RbAg2F5 (Cmmm) / r²SCAN / atomic volume: 16.2 Å³ per atom
Be1 O6 P2 (#43) / PBE0 / atomic volume: 12.6 Å³ per atom; vs experiment: Be1 O6 P2 (P21/c): volume = 11.51 Å³/atom (diffraction)
Fe3 K2 O6 Tl1 (#12) / r²SCAN / atomic volume: 12.8 Å³ per atom
As1 Na1 Pt1 (#63) / r²SCAN / atomic volume: 19.4 Å³ per atom
Cu1 Sb3 Zr5 (#193) / r²SCAN / atomic volume: 20.8 Å³ per atom
In2Mo3O12 (C2) / GGA-PBE / atomic volume: 22.3 Å³ per atom
Cs1 Se6 Sn2 Tl1 (#162) / HSEsol / atomic volume: 34.1 Å³ per atom
FePdF6 (P-1) / r²SCAN+U / atomic volume: 12.8 Å³ per atom